Formula; Symmetry; Case; Functional; Result; experiment
Cu2O2Sr; No. 141; +1% equibiaxial strain in (100); r²SCAN; average volume per atom 15 Å³/atom; -
cubic BaTiO3; Pm-3m; -; M08-SO; median optical excitation energy 11.93 eV; -
Pb5HgS3Te3; P3m1; -; TM; "hole conductivity effective mass (directional harmonic mean) 0.471 m_e; median optical excitation energy 2.181 eV"; -
zinc hexafluorogermanate; No. 163; -; PET-MAD-S 1.6 (machine-learned potential); "c44 43.17 GPa; Poisson's ratio from the Hill-averaged bulk and shear moduli 0.192; polycrystalline P-wave velocity 4.555 km/s; polycrystalline shear wave velocity 2.811 km/s; Debye temperature (elastic) 409.9 K"; -
L10 NiPt; P4/mmm; +1.2% biaxial strain in the (100) plane; r2SCAN-L; "density of states N(E) averaged over approximately EF ± 0.2 eV 1.199 states/eV per atom; mean carrier speed at the Fermi energy 3.590 10⁵ m/s; spin polarisation in the vicinity of the Fermi level -60.56 %; maximum local spin moment 0.792 Bohr magnetons; total energy per atom referenced to zero strain 4.210 meV per atom; mean in-plane normal stress in the tension-positive convention 4.053 GPa"; unstrained Ni0.5Pt0.5 (alloy, Fm-3m): ordered moment = 0.28 μB (for Ni, magnetic diffuse neutron scattering)
Fe3Pt2Ni5; P3m1; -; MACE-MPA-0 (machine-learned potential); "c44 53.23 GPa; Poisson's ratio from the Hill-averaged bulk and shear moduli 0.346; polycrystalline P-wave velocity 4.989 km/s; polycrystalline shear wave velocity 2.421 km/s; Debye temperature (elastic) 347.9 K"; -
AgCo4Ni3; No. 10; -; EAM (force field); wavenumber of the lowest-lying optical phonon at the Brillouin zone centre (negative if imaginary) 65.98 cm⁻¹; -
C2Mn2Y; No. 139; -; PBEsol+DMFT; "maximum PM-phase persistent d-shell moment 0.441 Bohr magnetons; largest instantaneous d-electron local moment 1.902 Bohr magnetons; effective mass enhancement 1.466"; -